Simulation summary

r²SCAN predicts that Pb4AlRuTa2O12 (space group I4/mmm, #139) has a highest spin moment of any atom of 0.622 μ_B. GFN1-xTB (tight binding) gives SiGe (space group R-3m, #166) (+1.5% strain along [0001], no Poisson relaxation) an energy relative to the unstrained structure of 2.207 meV/atom and a σ (uniaxial, tension positive) of 1.981 GPa. PBEsol predicts that a nanosheet of Ge2P2Te (under an in-plane biaxial strain of -1.2%) has a density of states within about 0.2 eV of the Fermi energy of 0.352 states/eV per atom, an energy relative to the unstrained structure of 3.722 meV/atom and a mean in-plane stress (σ_xx + σ_yy)/2 (negative in compression) of -2.186 N/m. LDA gives SnZnO2 (space group R-3m, #166) (P = 12 GPa) an atomic volume of 11.4 Å3/atom. MACE-MPA-0 (machine-learned potential) predicts that CsNaCd8Sb6 (space group Pmmm) (remark: without LO-TO splitting) has a highest phonon wavenumber at q = 0 (without LO–TO splitting) of 133 cm⁻¹. WC predicts that a sheet of CdBrI (-0.8% biaxial strain in its plane) has a lowest ω_opt(Γ) (< 0 if imaginary) of 66.18 cm⁻¹. PBE predicts that WCoPtNi (space group Pmmm, #47) (+0.8% biaxial strain parallel to (001)) has a density of states within about 0.2 eV of the Fermi energy of 1.333 states/eV per atom and an average electron speed at the Fermi level of 2.220 10⁵ m/s. PBE+D3(BJ) gives NbWSe4 (space group P-6m2) a density of states within about 0.2 eV of the Fermi energy of 0.448 states/eV per atom. PBE gives WMoGe2Si2 (space group Amm2, #38) (+1% biaxial strain parallel to (001)) an energy relative to the unstrained structure of 3.708 meV/atom and a mean in-plane stress (negative in compression) of 4.074 GPa. r²SCAN gives KMgNiO6I (space group P312, #149) a highest spin moment of any atom of 1.646 μ_B. PBEsol gives LiScSe2 (space group Pna21) (on the lattice of LiInSe2) an electron effective mass of 2.68 m_0. rev-vdW-DF2 gives NbW3S7Se (space group P3m1, #156) (+1.6% axial strain in the [11-20] direction) a calculated E_g of 0.00 eV. GW (G₀W₀@LDA) gives B1 sodium bromide a calculated minimum direct energy gap of 6.554 eV. Experiment gives it an optical gap of 6.7 eV (lowest absorption peak). PBE gives CdZn7Te8 (space group R3m) (+2% biaxial strain in the (0001) plane) an atomic volume of 31.2 Å3/atom. PBE+D3(BJ) gives Mo2S3Te (space group P3m1) (P3m1 order with 20% unlike pairs) a calculated E_g of 0.31 eV. PBEsol gives Ge2Sn3Si3 (space group R3m) (at 1.5 GPa) a density of states at the Fermi energy of 0.038 states/eV per atom. r²SCAN predicts that Sc2TaNbO8 (space group I-4, #82) (-2% biaxial strain parallel to (001)) (remark: doubtful) has an energy relative to the unstrained structure of 13.06 meV/atom. r2SCAN+rVV10 gives PbGe3S4 (space group Pm, #6) a ΔE_f of -0.41 eV/atom. PBE+U predicts that Rb3FeNi2F9 (space group P6_3/mmc, #194) has a lattice constant a of 6.009 Å and a unit-cell edge length c of 14.52 Å. LDA predicts that Ga6Al2TeSe7 (space group P3m1) (-1% biaxial strain in the (10-10) plane) (remark: doubtful) has an electron effective mass of 0.36 m_0. PBE gives CuPbO2 (space group P4mm) (at 3 GPa) (remark: doubtful) a density of states within about 0.2 eV of the Fermi energy of 0.305 states/eV per atom. PBE predicts that Be3La2P4 (space group P-6m2, #187) has a ΔE_f of -0.64 eV/atom. WC predicts that SiNi3 (space group Pm-3m, #221) has an average electron speed at the Fermi level of 1.680 10⁵ m/s. PBE predicts that Zn3STe2 (space group C222, #21) has an atomic volume of 26.8 Å3/atom. r²SCAN gives Li4Fe3NiO8 (space group R-3m, #166) a net magnetic moment μ of 1.00 μB per atom. r²SCAN predicts that Na2Mn3O4 (space group C2/c, #15) has a highest spin moment of any atom of 4.400 μ_B. PBEsol gives B2 TiRu an atomic volume of 14.1 Å3/atom. In the lab, TiRu (Pm-3m) shows a volume of 14.47 Å³/atom (diffraction). PET-OMAD-S (machine-learned potential) predicts that Hf2Zr2Ti3N7 (space group R3m, #160) (remark: without LO-TO splitting) has a highest phonon wavenumber at q = 0 (without LO–TO splitting) of 573 cm⁻¹. PBE predicts that PdNiGe2 (space group P2_1/m, #11) (+0.5% biaxial strain parallel to (001)) has a lattice constant a of 5.634 Å, a unit-cell parameter b of 3.575 Å, a unit-cell edge length c of 6.062 Å, a density ρ of 8.442 g/cm3, an avg. NN distance r_NN of 2.423 Å and a shortest Ni–X distance (X in the first shell) of 2.360 Å. PBEsol predicts that Ca2TiTaO6 (space group P4/mmm) has an atomic volume of 12.1 Å3/atom. PBE gives Cs3Rb3O2Br2 (space group Fmmm) an atomic volume of 37.8 Å3/atom. PBE gives Heusler TaRu2Al (space group Fm-3m) (at 5 GPa) a density of states within about 0.2 eV of the Fermi energy of 0.033 states/eV per atom.